## Y2C3N6 [C2/m], +1.2% biaxial strain in the (001) plane
r2SCAN results
calculated band gap: 2.82 eV

## AlCa2CoO6 [C2/m]
PBEsol+DMFT results
calculated band gap: 0.00 eV

## BiSbSe3 [Cc]
HSE06 results
calculated band gap: 0.65 eV

## TlMgSbBr6 [P312]
WC results
calculated band gap: 2.68 eV

## carbon diselenide (CSe2) [Pbcn]
HSE06+D3 results
calculated band gap: 3.14 eV

## InGaNSb [P3m1], on the lattice of InAlNSb
PBEsol results
calculated band gap: 0.00 eV

## RhS4Se2V2 [P3m1]
rev-vdW-DF2 results
calculated band gap: 0.00 eV

## CoNiRu4Ta2 [P4/mmm]
PBEsol results
calculated band gap: 0.00 eV

## WTiSi2 [Pmn21], -3.6% biaxial strain in the (010) plane, other dimensions held
r2SCAN results
calculated band gap: 0.00 eV

## Al3Ni3RuTi [Amm2], +1.6% [100] uniaxial strain, lateral dimensions fixed
HSE06 results
calculated band gap: 0.00 eV

## AgBi8Cu3Pt4 [P-3m1]
r2SCAN results
calculated band gap: 0.00 eV

## K3MoO4 [I-43m]
v2-sregTM results
calculated band gap: 0.00 eV

## Al2Mg2Tl [P2/m]
HSE06 results
calculated band gap: 0.00 eV

## La2NiPdSb2 [P-6m2]
HSE06 results
calculated band gap: 0.00 eV

## As2NNi2Sr2 [C2/m], +1% [001] uniaxial strain
HSE06 results
calculated band gap: 0.00 eV

## NiTi2Zn5 [I4/mmm]
PBEsol+DMFT results
calculated band gap: 0.00 eV

## S4Se6Sn4Ti [P3m1]
HSE06+D3 results
calculated band gap: 1.11 eV

## Cu7Ni2 [P-31m]
BLYP results
calculated band gap: 0.00 eV

## Al2As3Ga5Sb4 [R3m], using the Ga5Al2P3Sb4 cell parameters
r2SCAN results
calculated band gap: 0.00 eV

## ordered In0.625Ga0.375As [Pm]
revPBE0 results
calculated band gap: 1.04 eV

## InYPd5AsP [P4mm]
HSE06 results
calculated band gap: 0.00 eV

## Al3As3Ga4Sb4 [R3m]
HSE06 results
calculated band gap: 0.39 eV

## strontium zincate (SrZnO2) [R-3m], (10-10) biaxial strain, ε = -2%
HSE06 results
calculated band gap: 3.83 eV
experimental value: SrZnO2 (Pnma): band gap 3.95 eV (nanostructure, optical absorption edge)

## GdRu2GeSi [I4mm]
MVS results
calculated band gap: 0.00 eV

## Al2CoFeIr2Ti2 [P-4m2]
HSE06 results
calculated band gap: 0.00 eV

## C48H20I4 [P-1]
HSE06+D3(BJ) results
calculated band gap: 2.71 eV

## oxygen difluoride (OF2) [Fm-3m]
rev-vdW-DF2 results
calculated band gap: 0.00 eV

## Cd2CuGaS4 [I-42m], -1.5% [001] uniaxial strain
PBEsol0 results
calculated band gap: 2.49 eV

## Al2PAs [R3m], -0.8% biaxial strain in the (10-10) plane
evGW0@r2SCAN results
calculated band gap: 2.14 eV

## Bi8P2Se3Te [Pm]
rev-vdW-DF2 results
calculated band gap: 0.00 eV

## Ga5H9 [I4mm], at a pressure of 0.5 GPa
GW (G0W0 from PBEsol) results
calculated band gap: 3.95 eV

## Cd5Hg3Se6Te2 [R3m]
HSE06 results
calculated band gap: 0.16 eV